{"formula": "In2SeS", "sg": "R3m", "case": "sheet, 3 layers", "xc": "PBE0@PBE", "calculated direct band gap [eV]": 2.130}
{"formula": "GaAl2PAs2", "sg": "P3m1", "case": "(11-20) surface, 7.9 Å film", "xc": "PBE0@PBE", "calculated direct band gap [eV]": 2.771}
{"formula": "Sb2Se2Te", "sg": "R-3m", "case": "sheet, 2 layers", "xc": "PBEsol+D3(BJ)", "calculated direct band gap [eV]": 0.496}
{"formula": "ZnMgTe2(11-20)", "sg": "P3m1", "case": "film thickness 6.7 Å", "xc": "HSE06@PBE", "calculated direct band gap [eV]": 3.089}
{"formula": "scheelite-type CaMoO4", "sg": "I41/a", "case": "(001) surface, 5.8 Å film", "xc": "MS2", "calculated direct band gap [eV]": 3.801, "observed": "bulk CaMoO4 (I41/a): band gap 4.76 eV (single crystal, optical absorption edge)"}
{"formula": "NaLaO2", "case": "(110) film, about 8 Å thick, with Lu for the outermost La", "xc": "HSE06@PBE", "calculated direct band gap [eV]": 3.588}
{"formula": "wurtzite InN(11-20)", "sg": "P6_3mc", "case": "film thickness 5.4 Å", "xc": "DFT-PBE", "calculated direct band gap [eV]": 0.383, "observed": "bulk InN (P63mc): band gap 0.7 eV (300 K, direct)"}
{"formula": "Zn2MgS3(0 1 0)", "sg": "Cm", "case": "film thickness 5.7 Å", "xc": "optB88-vdW", "calculated direct band gap [eV]": 2.685}
{"formula": "SnGeSb2Te5(0 1 0)", "sg": "Cm", "case": "film thickness 12.2 Å", "xc": "DFT-HSE06", "calculated direct band gap [eV]": 0.992}
{"formula": "rocksalt MgO(1 1 0)", "case": "film thickness 9.0 Å", "xc": "PBEsol+D3(BJ)", "calculated direct band gap [eV]": 2.050, "observed": "bulk MgO (rock salt, Fm-3m): band gap 7.7 eV"}
{"formula": "Al2Ga3As5(1 0 0)", "sg": "Imm2", "case": "film thickness 6.1 Å", "xc": "DFT (LDA)", "calculated direct band gap [eV]": 0.609, "observed": "Al0.40Ga0.60As (alloy, F-43m): band gap 1.92 eV (film, 296 K, band-edge photoluminescence peak energy, composition by AES)"}
{"formula": "α-GeSe", "case": "2D sheet, N = 4 layers", "xc": "rev-vdW-DF2", "calculated direct band gap [eV]": 0.888, "observed": "GeSe (Pnma): smallest direct gap 1.52 eV (nanostructure, 4 layers, diffuse reflectance)"}
{"formula": "AlGaN2(11-20)", "sg": "P3m1", "case": "film thickness 6.3 Å", "xc": "vdW-DF", "calculated direct band gap [eV]": 2.372}
{"formula": "BiAgOCl2", "sg": "Cmcm", "xc": "r2SCAN+rVV10", "calculated direct band gap [eV]": 1.584}
{"formula": "Cd2AsBr(11-20)", "sg": "P3m1", "case": "film thickness 8.9 Å", "xc": "DFT-HSE06", "calculated direct band gap [eV]": 1.555}
{"formula": "ZnCdO2(0 1 0)", "sg": "Pmn2_1", "case": "film thickness 18.3 Å", "xc": "HSE03", "calculated direct band gap [eV]": 0.673}
{"formula": "scheelite-type VLuO4(0 0 1)", "sg": "I4_1/a", "case": "film thickness 11.0 Å", "xc": "DFT-PBE", "calculated direct band gap [eV]": 2.541, "observed": "bulk VLuO4 (I41/amd): band gap 3.79 eV (normal-incidence reflectance maximum)"}
{"formula": "GaCsS2-mC16(0 0 1)", "case": "film thickness 11.0 Å", "xc": "PBE+D3", "calculated direct band gap [eV]": 2.752}
{"formula": "CuPt-ordered AlInP2", "xc": "HSE06@PBE", "calculated direct band gap [eV]": 2.188, "observed": "Al0.5In0.5P (alloy, F-43m): smallest direct gap 2.69 eV (film, 5 K)"}
{"formula": "Al4GaP5(1 0 0)", "sg": "Imm2", "case": "film thickness 5.8 Å", "xc": "HSE06@PBE", "calculated direct band gap [eV]": 1.279}
{"formula": "Ga2PAs(11-20)", "sg": "R3m", "case": "film thickness 3.9 Å", "xc": "DFT-r2SCAN", "calculated direct band gap [eV]": 2.246, "observed": "GaP0.5As0.5 (alloy, F-43m): smallest direct gap 2.04 eV (polycrystal, 1e+17 carriers per cm³, 300 K, electroreflectance)"}
{"formula": "CsCl-type CsBr", "sg": "Pm-3m", "case": "(110) surface, 12.0 Å film", "xc": "DFT-PBE", "calculated direct band gap [eV]": 3.985, "observed": "bulk CsBr (CsCl type, Pm-3m): band gap 7.3 eV (mostly low-temperature values)"}
{"formula": "GaIn3Se4", "sg": "Pm", "case": "2D sheet, 1 layer thick", "xc": "PBE+D3(BJ)", "calculated direct band gap [eV]": 1.688}
{"formula": "Al2Ga2P3Cl3(1 0 0)", "sg": "C2", "case": "film thickness 10.2 Å", "xc": "DFT-PBEsol", "calculated direct band gap [eV]": 1.495}